First-principles data

crystal & space group & case & experiment & functional & remark & result \\
\hline
Ta$_{4}$Ti & No. 166 & biaxially strained by -3.6% in the (0001) plane & - & DFT-HSE06 & - & calculated energy gap 0.00 eV \\
VBaPO$_{6}$ & No. 149 & cell parameters taken from BaVAsO$_{6}$ & - & r2SCAN+D3(BJ) & - & calculated minimum vertical band gap 1.540 eV \\
WPbO$_{3}$ & No. 221 & - & - & DFT-HSE06 & - & volume per atom 12.7 Å³ per atom \\
Ba$_{2}$RbO$_{6}$At & No. 148 & - & - & DFT-HSE06 & - & calculated energy gap 3.15 eV \\
SnBeLi$_{2}$Se$_{4}$ & No. 82 & - & - & PET-OMAD-S (machine-learned potential) & - & bulk modulus 37 GPa \\
GaMnGe & No. 129 & uniaxial [100] strain of -2.4% & - & DFT-HSE06 & doubtful & E(ε) − E(0) 3.425 meV/atom; uniaxial stress σ (positive in tension) -2.616 GPa \\
GaZn2Ge & R3m & - & - & DFT-r2SCAN & - & DOS within ~0.2 eV of E$_{F}$ 0.358 states/eV per atom; Fermi-surface average of v$_{F}$ 11.53 10⁵ m/s; intraband plasma frequency ω$_{p}$ (isotropic average) 9.117 eV; in-plane Drude plasma frequency 8.017 eV; Drude plasma energy ħω_p along the c axis 10.99 eV; ρ$_{0λ}$ averaged over transport directions 7.692 10⁻¹⁶ Ω m² \\
1T-PtS2 & P-3m1 & +0.75% shear strain between [1-100] and [0001] & - & PBEsol0 & - & calculated minimum vertical band gap 2.359 eV \\
SnPd$_{5}$ & No. 12 & +3% equibiaxial strain in (010), other strain components zero & - & DFT-r2SCAN & without LO-TO splitting & highest-frequency Γ mode without LO–TO splitting 174 cm⁻¹ \\
CrB-type tungsten monoboride & - & - & a = 3.135, b = 8.454, c = 3.066 Å (on the paper's own axes), density 16 g/cm³ (β) & DFT-PBEsol & - & lattice parameter a 3.152 Å; lattice constant b 8.440 Å; lattice constant c 3.087 Å; density 15.75 g/cm3; mean nearest-neighbour distance 2.087 Å \\
cadmium gallate (CdGa$_{2}$O$_{4}$) & No. 74 & - & - & MACE-MPA-0 (machine-learned potential) & - & bulk modulus 160 GPa \\
TlMgKF$_{4}$ & No. 107 & - & - & SevenNet-l3i5 (machine-learned potential) & - & lowest optical-branch frequency at the BZ center (negative for an imaginary mode) 61.95 cm⁻¹ \\
Cu2InScO4 & C2/m & - & - & DFT-r2SCAN & - & heat of formation -1.97 eV per atom \\
Pb$_{2}$CoI$_{6}$ & No. 12 & - & - & rVV10 & without LO-TO splitting & highest-frequency Γ mode without LO–TO splitting 147 cm⁻¹ \\
Co$_{2}$LaSi & No. 166 & - & - & DFT-r2SCAN & - & lowest optical-branch frequency at the BZ center (negative for an imaginary mode) 77.84 cm⁻¹ \\
CuPdRuNb & No. 47 & - & - & TM & - & volume per atom 14.2 Å³ per atom \\